r2SCAN meta-GGA predicts that hafnium titanate(100) [C2/m] (18.1-Å-thick slab) has a conduction band minimum below the vacuum level of 3.59 eV.
DFT-LDA gives a sheet of orthorhombic germanium(II) sulfide [Pnma] (number of layers: 2) a conduction band minimum below the vacuum level of 3.70 eV. In the lab, GeS (Pnma) shows an electron affinity of 4.11 eV (photoemission ionisation energy minus band gap).
DFT (PBEsol) predicts that cubic boron nitride(110) (9.0-Å-thick slab) has a conduction band minimum below the vacuum level of 4.49 eV. When BN (cubic, F-43m) is measured, the electron affinity is -0.3 eV.
HSEsol predicts that AlB2P3(11-20) [P3m1] (6.8-Å-thick slab) has a conduction band minimum below the vacuum level of 4.48 eV.